First-principles data

Formula & Space group & Case & Method & Remark & Result & experiment \\
\hline
BiN2F5 & Immm & +2.4% shear strain between [010] and [100] & GW (G₀W₀@HSE06) & - & calculated minimum direct band gap 7.153 eV & - \\
tetragonal TiZr$_{2}$Si$_{2}$ & P4/mbm & - & DFT-PBEsol & - & K$_{0}$ 147 GPa & - \\
CsOsF6 & R-3m & +2.4% shear strain between [1-100] and [11-20] & HSE12s & - & calculated band-gap energy 4.33 eV & - \\
orthorhombic Si$_{5}$C & Imm2 & 6 GPa & DFT-r2SCAN & - & D(E) averaged from about 0.2 eV below to about 0.2 eV above E$_{F}$ 0.055 states/eV per atom & - \\
PdAg & Pmmn & - & PET-OMat-S (machine-learned potential) & - & formation energy from the elements -0.05 eV atom⁻¹ & - \\
hexagonal LaInO$_{3}$ & P6$_{3}$/mmc & -3% uniaxial deformation along [11$\bar{2}$0] & DFT-r2SCAN & - & lattice constant c 12.47 angstrom; mass per unit volume 6.442 g/cm3; average nearest-neighbor distance ⟨d$_{NN}$⟩ 2.170 angstrom; shortest center-to-vertex distance in the La coordination polyhedron 2.416 angstrom; first-shell La bond distance (max.) 2.441 angstrom; mean lateral strain ε$_{lat}$ 1.058 % & - \\
MnIr2Ga & P4/mmm & - & DFT-r2SCAN & - & minimum optical phonon frequency ω$_{min}$ at the Γ point (imaginary modes negative) 103.5 cm⁻¹ & - \\
tetragonal Al$_{2}$SbBi & P$\bar{4}$m2 & - & DFT-r2SCAN & - & cell volume per atom 30.8 Å³ per atom & - \\
cubic ordered VGe$_{0.25}$Sn$_{0.75}$ & P$\bar{4}$3m & - & mBEEF & not the ground state & cell volume per atom 29.1 Å³ per atom & - \\
K2NiF4-type Ca$_{2}$SiO$_{4}$ & I4/mmm & biaxially strained by -1% in the (100) plane & PBE0 & - & cell volume per atom 10.4 Å³ per atom & unstrained Ca2SiO4 (P21/c): volume = 12.37 Å³/atom (diffraction) \\
tetragonal ordered MgGe$_{0.5}$Si$_{0.5}$P$_{2}$ & I$\bar{4}$ & - & MACE-MPA-0 (machine-learned potential) & - & K$_{0}$ 78 GPa & - \\
orthorhombic HfPb & Cmcm & - & DFT-r2SCAN & - & calculated band-gap energy 0.00 eV & - \\